PdBaO3 (C2/m), (100)-oriented surface, film thickness 4.9 Å by r2SCAN+rVV10 => ionization energy 3.7 eV
La2PAs (R-3m), (11-20)-oriented surface, film thickness 4.3 Å by vdW-DF-C09 => ionization energy 3.5 eV
PtGeTe (Pca21), (010)-oriented surface, film thickness 6.3 Å by DFT (r2SCAN) => ionization energy 5.3 eV
Ga4NP2As (Cm), (010) surface, 9.3 Å film by r2SCAN+D4 => ionization energy 5.5 eV
RbCaSb (P4/nmm), (100) surface, 13.3 Å film by DFT (r2SCAN) => ionization energy 3.6 eV
FeKCl4 (P21/c), (001)-oriented surface, film thickness 14.6 Å by DFT (r2SCAN) => ionization energy 7.7 eV
Ge3Si (Pmc21), (010)-oriented surface, H-passivated thin film, t = 13.7 Å by HSE12 => ionization energy 4.7 eV
Zn5Se3Te2 (R3m), (11-20)-oriented surface, film thickness 6.2 Å by DFT (r2SCAN) => ionization energy 5.7 eV
W2Ca3N6 (I4/mmm), (101)-oriented surface, film thickness 11.4 Å by hybrid DFT (HSE06) => ionization energy 4.4 eV
Bi2Sb3GaTe9 (Cm), isolated sheet, 2L by PBEsol+D3 (remark: doubtful) => ionization energy 4.8 eV
InGaTe2 (P-3m1), sheet, 1 layer by r2SCAN+D3(BJ) (remark: doubtful) => ionization energy 5.7 eV
Mg2BaP2O8 (P-3), (10-11)-oriented surface, film thickness 8.0 Å by DFT (PBEsol) => ionization energy 6.2 eV
BaCaO2 (Pnma), (010) surface, 3.7 Å film by DFT (PBEsol) => ionization energy 2.4 eV
InMgLiO3 (Imm2), (010)-oriented surface, film thickness 4.3 Å by hybrid DFT (HSE06) => ionization energy 6.2 eV
BeH2 (I-42d), (110) surface, 13.9 Å film by mTASK => ionization energy 8.7 eV
SrNiO3 (P63mc), (10-10) surface, 4.6 Å film by SOGGA => ionization energy 3.7 eV
CsF2 (I4/mmm), (001)-oriented surface, film thickness 14.2 Å by DFT (r2SCAN) => ionization energy 7.4 eV
Y3NdS6 (P21/m), (010)-oriented surface, film thickness 5.9 Å by DFT (PBEsol) (remark: doubtful: the run may have ended in a false, metastable or unconverged electronic or spin state) => ionization energy 4.8 eV
PbAgSeF (P4/nmm), (100)-oriented surface, film thickness 6.1 Å by hybrid DFT (HSE06) => ionization energy 4.7 eV
Na5Cl4Br (C2/m), (110) surface, 3.8 Å film by DFT (PBEsol) => ionization energy 6.5 eV
In2Sb4Se4Te5 (Cm), isolated sheet, 2L by r2SCAN+D3(BJ) => ionization energy 5.3 eV
MoNaF6 (Fm-3m), (001)-oriented surface, film thickness 8.3 Å by DFT (r2SCAN) => ionization energy 6.1 eV
Zn4CdSe2Te3 (Cm), (010)-oriented surface, film thickness 6.3 Å by vdW-DF2 => ionization energy 5.7 eV
AlCrSe3 (P21/m), isolated sheet, 2L by TASK => ionization energy 6.0 eV
CaMgS2 (Cmcm), (001) surface, 16.4 Å film by SG4 => ionization energy 5.0 eV
Mg3Zn3S5Se (Cm), (010) surface, 17.7 Å film by DFT (LDA) => ionization energy 6.3 eV
GeS (P63mc), isolated sheet, 1L nanosheet by HISS (remark: doubtful) => ionization energy 7.5 eV; vs experimental value: GeS (orthorhombic (GeS-type, Pnma)): ionisation energy = 5.7 eV (photoemission)
HgMnK2Cl6 (P-1), (110)-oriented surface, film thickness 10.8 Å by hybrid DFT (HSE06) (remark: not the ground state) => ionization energy 7.2 eV
Al2SbBi (I-42d), (110)-oriented surface, film thickness 13.3 Å by sX-LDA => ionization energy 4.9 eV
CdBa2B2O6 (C2/m), (100)-oriented surface, film thickness 8.5 Å by vdW-DF-cx => ionization energy 4.3 eV
ZnLi2SiS4 (I-4), (100)-oriented surface, film thickness 5.5 Å by hybrid DFT (HSE06) => ionization energy 6.5 eV
SnCd4Se5 (I4/mmm), (100)-oriented surface, film thickness 8.1 Å by HISS (remark: doubtful: this k-mesh is coarse for a metal) => ionization energy 5.8 eV